DFT results

We ran RPBE on 3C-SiC (space group F-43m) (+3% biaxial strain in the (111) plane) and found that its strain energy per atom is 30.75 meV/atom and its average in-plane stress (tensile positive) is 14.69 GPa.
When a sheet of InGaSe3 is calculated with r²SCAN, the mean 2D Young's modulus is 78.51 N/m.
We ran PBE on HfZrO4 (hafnium zirconium oxide) (space group Pmmn, #59) (+3% strain along the [010] axis, no transverse cell relaxation) and found that its mean nearest-neighbour distance is 2.084 angstrom, its distance from zirconium to the closest atom in its first coordination shell is 2.075 angstrom and its longest Zr–X distance (X = first-shell neighbor) is 2.104 angstrom.
We ran PBEsol on SnTi3O8 (space group Cmmm) (remark: without LO-TO splitting) and found that its highest phonon wavenumber at q = 0 (without LO–TO splitting) is 776 1/cm.
When Pt2Co2GeSi3 (space group Pm) (+1.2% biaxial strain in the (001) plane) is calculated with PBEsol, the V/N is 13.7 Å^3/atom.
When PbGe2Se3 (space group P-3m1) (+1.6% biaxial strain in the (0001) plane, other dimensions held) is calculated with PBE (remark: doubtful: the gap is so narrow that the bands may be crossed or inverted), the computed E_gap is 0.13 eV.
We ran PBEsol+D3(BJ) on Ga4TeSeS2 (space group P3m1, #156) and found that its formation enthalpy is -0.52 eV per atom.
We ran PBE on MgZnO2 (magnesium zinc oxide) (space group P4/mmm, #123) ((001) in-plane biaxial strain of +3%, no out-of-plane cell relaxation) and found that its mean nearest-neighbour distance is 2.145 angstrom, its distance from magnesium to the closest atom in its first coordination shell is 2.145 angstrom and its longest Mg–X distance (X = first-shell neighbor) is 2.214 angstrom.
We ran PBE on Zn7S4Se3 (space group R3m, #160) (R3m configuration, 14% heteroatomic pairs) and found that its computed lowest direct bandgap is 1.251 eV.
We ran PBE on Hf2Ti3O10 (hafnium titanium oxide) (space group R-3m, #166) (pressure: 5 GPa) and found that its V/N is 9.8 Å^3/atom.
We ran PBE on C2Ge5Si5 (space group P3m1, #156) and found that its formation enthalpy is 0.35 eV per atom.
When MnFe3Pt4 (space group I4/mmm) is calculated with PET-OMat-S (machine-learned potential) (remark: not the ground state; without LO-TO splitting), the highest phonon wavenumber at q = 0 (without LO–TO splitting) is 239 1/cm.
When FeC2N2Te2 (space group C2/m, #12) is calculated with rev-vdW-DF2, the average first-shell bond length around the Te site is 2.073 angstrom.
When CdZnC4N4S4 (space group I-4) (+2.4% uniaxial strain along [001], other dimensions held) is calculated with HSE06@PBE, the computed lowest direct bandgap is 5.002 eV.
When HfNb3O8 (hafnium niobium oxide) (space group Cmmm, #65) (+1.6% strain along the [100] axis, no transverse cell relaxation) is calculated with MACE-MPA-0 (machine-learned potential), the strain energy per atom is 3.745 meV/atom and the tension-positive uniaxial stress is 5.937 GPa.
As measured, ZrSiO4 (zircon, tetragonal, I41/amd) has a highest zone-centre phonon of 1008 cm⁻¹ (Raman spectroscopy). When ZrSiO4 (space group I-4m2, #119) is calculated with PBE (remark: without LO-TO splitting), the highest phonon wavenumber at q = 0 (without LO–TO splitting) is 759 1/cm.
We ran PBEsol+D3 on RbSn2N3O12 (space group R-3, #148) (remark: doubtful: it includes the strain energy of another functional's geometry) and found that its formation enthalpy is -0.73 eV per atom.
We ran rev-vdW-DF2 on PbSi3C3Sn (space group P3m1, #156) and found that its V/N is 15.3 Å^3/atom.
We ran MACE-MPA-0 (machine-learned potential) on TiBiRu2O6 (titanium bismuth ruthenium oxide) (space group R3, #146) and found that its polycrystalline shear modulus in the Voigt-Reuss-Hill approximation is 22.18 GPa, its aggregate Young's modulus Y (VRH) is 63.98 GPa, its elastic constant C11 is 220.4 GPa, its elastic constant C12 is 163.1 GPa, its elastic constant C13 is 174.7 GPa and its elastic constant C33 is 205.7 GPa.
When the Nb-Al compound NbAl5 (space group P6_322, #182) is calculated with PBE, the V/N is 16.4 Å^3/atom.
When In3Ga2AlN6 (indium gallium aluminum nitride) (space group Cm, #8) (under uniaxial strain of +0.5% in the [001] direction) is calculated with GFN1-xTB (tight binding), the V/N is 14.9 Å^3/atom.
We ran PBE on Cr2WMoN4 (space group P-3m1) (P3m1 order with 18% unlike pairs) and found that its average DOS within approximately ±0.4 eV of the Fermi level is 0.621 states/eV per atom and its total energy with respect to the P3m1 configuration with 9% unlike-atom pairs is 6.959 meV/atom.
We ran PBEsol on Sc3In2AlN6 (space group C2/m) and found that its computed lowest direct bandgap is 1.314 eV.
When the Mn-Fe-Pd compound MnFePd6 (space group P4/mmm, #123) (with the lattice vectors of MnFeNi6) is calculated with PBEsol, the magnetic moment per atom is 1.00 μ_B/atom.